Task: estimate the r2SCAN+D3(BJ) result for Sn3ZnO4 (No. 38) (-2% (001) biaxial strain) (remark: without LO-TO splitting).
Answer: highest optical phonon frequency at Γ 565 1/cm

Task: estimate the HSE06 result for Sc2TeS (No. 194).
Answer: volume per atom 20.7 Å3/atom

Q: What does PBEsol give for BaFeRhP2 (No. 119)?
A: The volume per atom is 18.3 Å3/atom.

Q: What does HSE06 give for RbCdP (No. 194)?
A: The ρ_calc is 4.161 g cm⁻³, the average nearest-neighbour interatomic distance is 2.940 Å, the unit-cell edge length a is 4.423 Å, the cell length c is 10.78 Å and the average distance from the Rb site to its 12 nearest neighbors is 3.713 Å.

Task: estimate the BLYP result for La6P2Se3S (No. 5).
Answer: average DOS within approximately ±0.4 eV of the Fermi level 0.508 states/eV per atom

Task: estimate the MS0 result for AlB4P4Sb (No. 82).
Answer: volume per atom 14.3 Å3/atom

Task: estimate the r2SCAN result for Ag6In (No. 12).
Answer: lowest q = 0 optical phonon frequency ν_opt (minus sign if imaginary) 66.94 1/cm

Q: What does r2SCAN give for Ga3As2Sb (No. 157)?
A: The heat of formation is -0.35 eV/atom.

As measured, InBi (P4/nmm) has a volume of 29.88 Å³/atom (diffraction).
Q: What does PBEsol give for InBi (No. 136)?
A: The volume per atom is 40.1 Å3/atom.

Q: What does rVV10 give for Ta2Re2S7Se (P3m1)?
A: The average DOS within approximately ±0.4 eV of the Fermi level is 0.730 states/eV per atom, the near-EF spin polarization is 6.68 %, the isotropic shear modulus μ (Hill approximation) is 19.22 GPa, the Young's modulus (Voigt–Reuss–Hill average) is 50.77 GPa, the C11 is 111.3 GPa and the C12 is 62.08 GPa.

Task: estimate the r2SCAN result for BeZnSnPbP4 (No. 82) (remark: doubtful).
Answer: CBM effective mass 0.32 m0

Task: estimate the HSE06 result for RuCu2 (No. 71) (fixed AgCu2 cell).
Answer: average DOS within approximately ±0.2 eV of the Fermi level 0.660 states/eV per atom and avg. Fermi velocity vF 4.600 10⁵ m/s